Simulation summary

crystal  space group  system  theory  remark  result  lab value
AlAgMg2Te4  I-42m, no. 121  -  DSH  -  theoretical band gap 3.0 eV  -
In2PdNi  Pmm2, no. 25  -  MACE-MPA-0 (machine-learned potential)  -  volume 17 Å³ per atom  -
Sn2Ge2SeTe3  Pm, no. 6  uniaxial strain ε = -1.6% along [010]  rev-vdW-DF2  -  energy relative to the unstrained cell 0.969 meV/atom; uniaxial stress, positive in tension -0.666 GPa  -
Hg2ZnSeTe2  P3m1  -  r2SCAN  -  reflectance at 589 nm 34.32 %; refractive index at 589 nm 3.497; refractive index at 193 nm 1.693; extinction coefficient at 193 nm 2.119  -
AgSbS2  Pnma  -  LAK  -  theoretical smallest direct gap 1.850 eV  AgSbS2 (miargyrite, monoclinic, Cc): band gap = 1.72 eV (powder, diffuse reflectance spectroscopy)
Al7P6Sb  Cm, no. 8  uniaxial strain ∥ [010]: +1.5%, transverse dimensions constant  r2SCAN  -  mean electron mass 0.33 electron masses  -
PtFe5Mn2  Imm2, no. 44  -  MACE-MPA-0 (machine-learned potential)  not the ground state  shear modulus (Hill average) 61.07 GPa; Young's modulus (Hill average) 157.8 GPa; Poisson's ratio (Hill average) 0.292; longitudinal speed of sound in a polycrystal 4.512 km/s; transverse speed of sound in a polycrystal 2.447 km/s; elastic Debye temperature 356.2 K  -
Ga2CaSe2Te2  Cccm, no. 66  under biaxial strain of +2.4% in the (001) plane  HSE06  -  theoretical smallest direct gap 1.863 eV; hole mass (harmonic mean over directions) 0.555 m_e; energy relative to the unstrained cell 7.886 meV/atom; mean in-plane stress, positive in tension 1.756 GPa  -
SbScO3  R3m, no. 160  -  DSH  -  onset of strong absorption (10 per μm) 5.584 eV; reflectance at 589 nm 11.45 %; refractive index at 589 nm 2.023; extinction coefficient at 589 nm 0.000; refractive index at 193 nm 2.655; extinction coefficient at 193 nm 0.644  -
SnTiPb2O6  Pmm2, no. 25  in the Ba2TiSnO6 lattice  HSE06  -  theoretical smallest direct gap 3.314 eV  -
RhIrBaO6  P312, no. 149  -  LDA  -  density of states within about 0.4 eV of the Fermi level 0.648 states/eV per atom  -
PtNi2Ti  P4/mmm, no. 123  under biaxial strain of +3% in the (001) plane  N12  -  mean Fermi velocity 1.518 10⁵ m/s; energy relative to the unstrained cell 19.46 meV/atom; mean in-plane stress, positive in tension 8.066 GPa  -